formula & space group & case & lab value & functional & remark & result \\
\hline
SrCaSi & Pnma & neutral Sr vacancy, 24-atom cell & - & PBE & doubtful: the moment doesn't fit the electron count, so bands are partly filled on this k-mesh & M_tot per cell 1.568 μB; maximum spin magnetic moment on a single atom 0.395 μB \\
MoAl12 & Im-3 & (001) surface, 3.8 Å film & - & PBEsol & - & E_vac − EF 4.22 eV \\
ordered Hf0.75Zr0.25Se2 & - & 2D sheet & - & r²SCAN & doubtful & me* 0.40 m_e \\
SrGa2In2(010) slab & No. 44 & slab thickness = 4.9 Å & - & PBE+D4 & - & DOS near EF (about ±0.2 eV) 0.631 states/eV per atom \\
ordered Ge0.75Si0.25(11-20) slab & No. 156 & 11.9 Å thick hydrogen-passivated film & - & PW91 & doubtful: it includes the strain energy of another functional's geometry & surface formation energy with respect to the bulk and H2 molecules 0.290 J m⁻² \\
PtSn4(001) slab & No. 68 & slab thickness = 9.8 Å & - & PBE & - & DOS near EF (about ±0.2 eV) 0.538 states/eV per atom \\
Ti4CN3 & No. 164 & neutral carbon vacancy, supercell size: 32 atoms & - & PW91 & - & DOS near EF (about ±0.4 eV) 0.345 states/eV per atom \\
PdSeO3 & P21/m & sheet, 1 layer & - & GLLB-SC & - & me* 3.06 m_e \\
zinc silicon phosphide(11-20) slab & No. 160 & slab thickness = 7.5 Å & - & PET-OMat-S (machine-learned potential) & - & E_surf 0.57 J m⁻² \\
lithium hexafluoroplatinate(IV) & No. 136 & (001) facet, slab thickness = 13.7 Å & - & rSCAN & - & EA 4.68 eV \\
CdZnTe2 & P3m1 & (11-20) surface, 13.3 Å film & - & r2SCAN+D3(BJ) & - & IP 5.50 eV \\
GeGaSbTe4 & No. 160 & 2D sheet, 2-layer & - & rev-vdW-DF2 & - & DOS near EF (about ±0.2 eV) 0.426 states/eV per atom \\
rutile WO2 & P42/mnm & (001) surface, 8.0 Å film & - & LDA & doubtful: it includes the strain energy of another functional's geometry & E_surf 2.15 J m⁻² \\
ordered Ta0.2Nb0.8N & No. 187 & carbon on the nitrogen site (site 1 of 3), on 1 of 20 sublattice sites & - & PBEsol & - & DOS near EF (about ±0.4 eV) 0.166 states/eV per atom \\
ThWB4(010) slab & No. 65 & slab thickness = 4.8 Å & - & PBEsol & - & E_surf 2.73 J m⁻² \\
Li2Zn & R3m & (11-20) surface, 10.0 Å film & - & PBE & - & E_surf 0.41 J m⁻² \\
RhCo & No. 187 & - & - & PBE & - & DOS near EF (about ±0.2 eV) 1.123 states/eV per atom; Fermi velocity averaged over the Fermi surface 3.545 10⁵ m/s; degree of spin polarisation around EF -21.38 %; maximum spin magnetic moment on a single atom 1.937 μB \\
rock-salt strontium telluride & No. 225 & mercury on the strontium site, on 1 of 16 sublattice sites & - & PBEsol & - & substitutional energy 4.33 eV \\
Al3P2As(100) slab & No. 44 & slab thickness = 7.8 Å & - & PBE+D3 & - & EA 4.34 eV \\
CsGdCdTe3 & No. 63 & neutral tellurium vacancy (3-fold site), supercell size: 36 atoms & - & PBEsol & - & computed maximum bandgap in the neighbourhood of the Fermi energy 0.536 eV; computed HOMO-LUMO gap 0.536 eV \\
KSb(010) slab & No. 14 & slab thickness = 10.6 Å & - & HSE06@PBE & doubtful: the step to a band edge, which was taken from another method's bands, may not hold here & IP 3.30 eV \\
In2GeSiO7 & Cm & N substituting for O (site 3 of 5), 1 in 21 & - & PBEsol & - & M_tot per cell 1 μB; maximum spin magnetic moment on a single atom 0.523 μB \\
NaLaSn2O6 & No. 121 & - & - & r²SCAN & doubtful & volume 12.9 Å3/atom \\
V2RuCoSi2 & No. 31 & - & - & PBE & - & computed E_gap 0.00 eV \\
Sb2SeTe2 & No. 160 & 2D sheet, 2-layer & - & LDA & doubtful & IP 5.54 eV \\
Zn2GaAl3O8 & Cm & neutral Zn vacancy (site 2 of 2), 28-atom cell & - & PBE0 & - & computed maximum bandgap in the neighbourhood of the Fermi energy 3.163 eV; computed HOMO-LUMO gap 1.367 eV; M_tot per cell 2 μB; maximum spin magnetic moment on a single atom 0.521 μB \\
sodium lutetium sulfide & No. 166 & nitrogen on the sulfur site, on 1 of 14 sublattice sites & - & PBEsol & - & computed maximum bandgap in the neighbourhood of the Fermi energy 2.219 eV; computed HOMO-LUMO gap 0.000 eV \\
Ir3Al & No. 221 & neutral antisite aluminum on the iridium sublattice, Ir-rich case, periodic cell with 32 atoms & - & rev-vdW-DF2 & doubtful: it includes the strain energy of another functional's geometry & formation enthalpy 0.25 eV \\
ordered In0.8Ga0.2As(11-20) slab & No. 160 & slab thickness = 8.5 Å & - & PBEsol & - & E_surf 0.53 J m⁻² \\
BiSbSeTe2 & - & neutral antimony vacancy in a sheet, supercell size: 20 atoms & - & PBE & doubtful: the cell, or its vacuum, may be too small for this result & E_vac − EF 5.12 eV \\
CdZnSn2O6 & R3 & neutral Cd vacancy, 40-atom cell & - & PBEsol & - & M_tot per cell 2 μB; maximum spin magnetic moment on a single atom 0.154 μB \\
lithium fluoride & - & - & volume 8.17 Å³/atom (diffraction) & PBEsol & - & volume 8.3 Å3/atom \\